Calculated properties

## Fe4Al3 (space group I4/mmm)
r2SCAN+SOC results
net spin moment: 1.33 Bohr magnetons per atom

## Cu2NiSiSe4 (space group Fmm2)
DFT-LDA results
net spin moment: 0.00 Bohr magnetons per atom

## Co3CuAl2 (space group P4mm)
DFT-LDA results
net spin moment: 0.40 Bohr magnetons per atom

## VTiS3Se (space group P3m1)
rVV10+SOC results
net spin moment: 0.15 Bohr magnetons per atom

## FeMoAl (space group P-3m1)
r2SCAN meta-GGA results
remark: not the ground state
net spin moment: 0.65 Bohr magnetons per atom

## ZrFe4Pd (space group F-43m)
OFR2 results
net spin moment: 1.41 Bohr magnetons per atom

## HfMoSe4 (space group C2/m)
DFT-LDA results
net spin moment: 0.00 Bohr magnetons per atom

## MgNiO2 (space group Pmmm), -1.5% uniaxial strain along [001]
TASK results
net spin moment: 0.00 Bohr magnetons per atom

## BaCoCu2O4 (space group P4/mmm), on the lattice of SrCoCu2O4
PBEsol+SOC results
net spin moment: 0.22 Bohr magnetons per atom

## rhombohedral lanthanum ferrite, at 2.5 GPa
HISS results
net spin moment: 1.00 Bohr magnetons per atom
measured: LaFeO3 (orthorhombic perovskite, Pnma) at ambient pressure: saturation moment per atom = 0.0088 μB (single crystal, in a saturating field, weak ferromagnetic moment of canted antiferromagnet, bulk)

## NiRh5 (space group P-6m2)
DFT (PBEsol) results
remark: doubtful
net spin moment: 0.14 Bohr magnetons per atom

## CaRuO4 (space group I41/a), +0.5% biaxial strain in the (001) plane
r2SCAN0 results
net spin moment: 0.00 Bohr magnetons per atom

## La2FeZnO6 (space group R-3), at 20 GPa
DFT (PBEsol) results
net spin moment: 0.20 Bohr magnetons per atom

## MgTaCo2 (space group P4/mmm), -0.8% biaxial strain in the (001) plane
r2SCAN meta-GGA results
net spin moment: 0.32 Bohr magnetons per atom

## ScMn2Si2 (space group I4/mmm)
HSE06 hybrid DFT results
net spin moment: 1.53 Bohr magnetons per atom

## CaReF6 (space group R-3)
optB88-vdW results
net spin moment: 0.38 Bohr magnetons per atom

## WMoCo2 (space group Cmmm), on the lattice of TaMoCo2
WC results
net spin moment: 0.00 Bohr magnetons per atom

## YMn2Ga2C (space group P4/mmm), -3% uniaxial strain along [100]
OFR2 results
remark: doubtful: the run may have ended in a false, metastable or unconverged electronic or spin state
net spin moment: 0.73 Bohr magnetons per atom

## FeCo2Ni5 (space group P2/m)
PBEsol+SOC results
net spin moment: 1.13 Bohr magnetons per atom

## CoPd2Al3 (space group P4/mmm)
BEEF-vdW results
net spin moment: 0.08 Bohr magnetons per atom

## Mo4GeSn3 (space group P-43m)
SCAN results
net spin moment: 1.02 Bohr magnetons per atom

## NaMoTl2F6 (space group Fm-3m), -1% biaxial strain in the (111) plane
DD-r2SCANH results
net spin moment: 0.30 Bohr magnetons per atom

## Mn2CoGe (space group F-43m), +3% shear strain between [110] and [001]
r2SCAN meta-GGA results
remark: doubtful: the run may have ended in a false, metastable or unconverged electronic or spin state
net spin moment: 2.23 Bohr magnetons per atom
measured: unstrained Mn2CoGe (F-43m): saturation moment per atom = 0.7475 μB (polycrystal, 5 K, SQUID)

## RhMn (space group Pm-3m)
MS2 results
net spin moment: 2.05 Bohr magnetons per atom